Computed values

monoclinic Hf1 Te4 V1 [P2/m] by vdW-DF-cx => net magnetic moment μ 0.22 Bohr magnetons per atom
orthorhombic Co1 Ru1 [Cmcm], (001) facet, film thickness 5.9 Å by GGA-PBEsol => net magnetic moment μ 0.59 Bohr magnetons per atom
B2 CoFe [Pm-3m], (110) surface, 11.9 Å film by DFT-LDA => net magnetic moment μ 2.21 Bohr magnetons per atom
rhombohedral iron palladium (FePd) [R-3m], (11-20) facet, film thickness 5.4 Å by GGA-PBE => net magnetic moment μ 1.67 Bohr magnetons per atom
tetrataenite (NiFe) by RPBE => net magnetic moment μ 1.61 Bohr magnetons per atom; vs observed: NiFe (alloy, Fm-3m): saturation moment per atom 1.64 μB (magnetic induction)
orthorhombic Co1 Fe1 Pt1 [Imm2], (100) facet, film thickness 6.6 Å by GGA-PBEsol => net magnetic moment μ 1.68 Bohr magnetons per atom
iron diantimonide (FeSb2), (010) film, thickness ≈ 13 Å, P substituted for the outermost Sb by GGA-PBE => net magnetic moment μ 0.16 Bohr magnetons per atom
rhombohedral Ag1 Co1 [R-3m], (11-20) facet, film thickness 8.0 Å by GGA-PBE => net magnetic moment μ 0.85 Bohr magnetons per atom
cubic Cu1 Ni1 [Pm-3m], (110) facet, film thickness 6.0 Å by GGA-PBE => net magnetic moment μ 0.18 Bohr magnetons per atom
trigonal Co1 Ni1 Ru1 [P3m1], (11-20) facet, film thickness 3.9 Å by GGA-PBE => net magnetic moment μ 0.93 Bohr magnetons per atom
spinel cobalt rhodite by GGA-PBEsol => net magnetic moment μ 0.43 Bohr magnetons per atom
tetragonal Fe1 Mn1 Ni2 [I-4m2] by DFT-LDA (remark: not the ground state) => net magnetic moment μ 0.33 Bohr magnetons per atom
rhombohedral Co1 Rh1 [R-3m] by GGA-PBE => net magnetic moment μ 1.15 Bohr magnetons per atom
trigonal copper iron selenide (CuFeSe2) [P3m1], (11-20) facet, film thickness 5.9 Å by GGA-PBE => net magnetic moment μ 0.60 Bohr magnetons per atom
hexagonal Ni3 Rh2 Y1 [P6/mmm] by GGA-PBEsol => net magnetic moment μ 0.13 Bohr magnetons per atom
monoclinic Fe3 Ni2 [C2/m], (100) facet, film thickness 17.0 Å by GGA-PBEsol => net magnetic moment μ 1.81 Bohr magnetons per atom
rhombohedral Ag1 Cr1 Te2 [R3m] by DFT-LDA => net magnetic moment μ 0.76 Bohr magnetons per atom
orthorhombic B2 Co1 Fe1 [Pmn2_1], (100) facet, film thickness 7.5 Å by GGA-PBE => net magnetic moment μ 0.29 Bohr magnetons per atom
rutile VO2 [P42/mnm] by DFT-LDA => net magnetic moment μ 0.33 Bohr magnetons per atom
orthorhombic CoTe2 [Pnnm], (001) surface, 9.8 Å film by GGA-PBE => net magnetic moment μ 0.03 Bohr magnetons per atom
trigonal As3 Cl3 Mn2 P2 [P31m], sheet, 2-layer by GGA-PBEsol => net magnetic moment μ 0.85 Bohr magnetons per atom
monoclinic Co4 Fe1 [C2/m] by GGA-PBEsol => net magnetic moment μ 1.77 Bohr magnetons per atom; vs observed: Fe0.2Co0.8 (alloy): saturation moment per atom 1.95 μB
tetragonal Co2 Pd1 [I4/mmm], (110) facet, film thickness 3.7 Å by GGA-PBE => net magnetic moment μ 1.43 Bohr magnetons per atom
tetragonal Mn2As [P4/nmm], (001) surface, 12.6 Å film by GGA-PBEsol => net magnetic moment μ 1.73 Bohr magnetons per atom
B31 manganese phosphide, (001) facet, film thickness 8.8 Å by DFT-LDA => net magnetic moment μ 0.93 Bohr magnetons per atom
iron rhodium (FeRh), (110) film, thickness ≈ 10 Å, Mn substituted for the outermost Fe by GGA-PBE => net magnetic moment μ 2.18 Bohr magnetons per atom
palladium (Pd), (111) film, thickness ≈ 11 Å, Ni substituted for the outermost Pd by DFT-LDA => net magnetic moment μ 0.50 Bohr magnetons per atom
monoclinic Cu1 Ni3 [C2/m] by GGA-PBE => net magnetic moment μ 0.38 Bohr magnetons per atom
cubic manganese monogermanide (MnGe) [P2_13], (001) facet, film thickness 4.6 Å by DFT-LDA => net magnetic moment μ 1.11 Bohr magnetons per atom
tetragonal Ca2 Mn1 O6 Ti1 [P4/mmm] by LDA+U => net magnetic moment μ 0.30 Bohr magnetons per atom
monoclinic Fe1 Mo1 Si2 [P2_1] by GGA-PBEsol => net magnetic moment μ 0.08 Bohr magnetons per atom
beta-iron monoboride [Pnma], (001) facet, film thickness 7.9 Å by GGA-PBEsol => net magnetic moment μ 0.81 Bohr magnetons per atom